First-principles data

## GeS4Se4Sn2Zr [C2, monoclinic]
PET-OMat-S+D3(BJ) (machine-learned potential) results
remark: doubtful: it relaxed to a cell whose proportions differ from the given one's by over 8%
volume: 27.5 Å³/atom

## Al5AsNP3 [Cm, monoclinic]
GFN1-xTB (tight binding) results
volume: 19.4 Å³/atom

## Ga2NP [R3m, rhombohedral]
SevenNet-0 (machine-learned potential) results
volume: 16.7 Å³/atom

## rock-salt IRb, at p = 1.5 GPa
r2SCAN results
volume: 45.7 Å³/atom
expt.: IRb (Fm-3m) at ambient pressure: volume = 49.21 Å³/atom (diffraction)

## NTiZr [Cmmm, orthorhombic], uniaxially strained by +1% along [010]
PBE results
volume: 14.3 Å³/atom

## O6Si2Zr [C222, orthorhombic], at p = 3 GPa
PBEsol results
volume: 16.6 Å³/atom

## HfO8Si2Zr [C222, orthorhombic]
PBE results
volume: 11.6 Å³/atom

## ideal beta-cristobalite GeO2 [Fd-3m]
rigid-ion Morse (force field) results
volume: 20.8 Å³/atom
expt.: GeO2 (P42/mnm): volume = 9.26 Å³/atom (diffraction)